DFT results

Calculations on wurtzite CuCl (P6_3mc) with PBE+D3(BJ) yield an average volume per atom of 19 A^3/atom. In the lab, CuCl (P63mc) shows a volume of 21.25 Å³/atom (diffraction). With MS2, we obtain for ordered MoReS0.5Se3.5 (P3m1) (remark: doubtful: it includes the strain energy of another functional's geometry) a formation energy per atom of -0.4 eV/atom. Calculations on ScAl3O6 (scandium aluminum oxide) (Cm) with GGA-PBEsol yield an average volume per atom of 10 A^3/atom. With PET-MAD-S 1.6 (machine-learned potential), we obtain for Y2Se2HI (Pmm2) a formation energy per atom of -1.7 eV/atom. Calculations on Fe3CoB4 (iron cobalt boride) (Pm) with GGA-PBE yield a formation energy per atom of -0.4 eV/atom. With BLYP+D3, we obtain for NaMg4LaAs4 (P2/m) a hole effective mass m_h* harmonically averaged over directions of 0.297 m_0. With PBE+D3, we obtain for S (P3_121) an average volume per atom of 26 A^3/atom. When S (Fddd) is measured, the volume is 25.52 Å³/atom (diffraction). With MEAM (force field), we obtain for the Mn-Co compound MnCo7 (P4/mmm) a minimum optical phonon frequency ω_min at the Γ point (imaginary modes negative) of 139.3 cm^-1. Calculations on CaHfMn4Si4 (calcium hafnium manganese silicide) (C2/m) with GGA-PBEsol yield a net magnetic moment μ of 0.7 μB per atom. Calculations on ordered Sn0.5Si1.5GeC (Cm) (ε_biax = +0.5% in the (010) plane) with DFT-LDA yield a N(E) within ~0.2 eV of E_F of 0.253 states/eV per atom. Calculations on AgZnH2 (silver zinc hydride) (P4/mmm) with GGA-PBEsol yield a formation energy per atom of 0.5 eV/atom. With CHGNet 0.3.0 (machine-learned potential), we obtain for NaLaZr2O6 (Pmma) (+2.4% biaxial strain in the (010) plane) an E_strained − E_unstrained of 12.06 meV/atom and a mean in-plane normal stress in the tension-positive convention of 5.737 GPa. Calculations on NbCr2Si6 (niobium chromium silicide) (C222) with MACE-MPA-0 (machine-learned potential) yield a bulk modulus B_0 of 209 GPa. With PET-OMAD-S (machine-learned potential), we obtain for TiNb2Mo3N6 (P3m1) a minimum optical phonon frequency ω_min at the Γ point (imaginary modes negative) of 90.53 cm^-1. With GGA-PBE, we obtain for a nanosheet of MgI2 (magnesium iodide) an average nearest-neighbor distance ⟨d_NN⟩ of 2.948 Å, a separation of the outermost nuclei along the surface normal of 3.349 Å, a unit-cell parameter a of 4.203 Å and an average nearest-neighbor distance at the 6-coordinate Mg site of 2.948 Å. Calculations on 2H-CaGe2 with r²SCAN yield a VRH shear modulus G of 39.17 GPa, a VRH-averaged elastic modulus E of 95.23 GPa, a ΔE (vs. R-3m phase) of 0.11 meV/atom, a ν_VRH of 0.216, a polycrystalline P-wave velocity of 4.973 km s⁻¹ and a transverse wave speed c_T in a polycrystalline solid of 2.994 km s⁻¹. With PBE0, we obtain for KNaMnF4 (potassium sodium manganese fluoride) (I4mm) a net magnetic moment μ of 0.0 μB per atom. Calculations on ordered Cd0.75Zn0.25Se (P3m1) (ε_biax = -1.5% in the (0001) plane) with HSE06@PBE yield a calculated energy gap of 1.5 eV. Calculations on CsCl-type CdSr with MACE-MPA-0 (machine-learned potential) yield a formation energy per atom of -0.3 eV/atom. With GFN1-xTB (tight binding), we obtain for ordered Si0.5Sn0.5 (Fm-3m) a ΔE (vs. R3m phase) of -133.9 meV/atom. With r²SCAN, we obtain for ordered Mg0.25Zn0.75S0.25Se0.75 (Pm) (ε_biax = +1% in the (001) plane) a calculated min. direct gap of 2.174 eV. With SevenNet-0 (machine-learned potential), we obtain for TiVP2 (titanium vanadium phosphide) (Imm2) (ε_biax = +2.4% in the (010) plane) an average volume per atom of 15 A^3/atom. Calculations on ScBiO3 (scandium bismuth oxide) (Cc) with GGA-PBEsol (remark: doubtful) yield a hole effective mass m_h* harmonically averaged over directions of 1.707 m_0. Calculations on CdZnTe2 (R3m) with GGA-PBEsol yield an average volume per atom of 31 A^3/atom.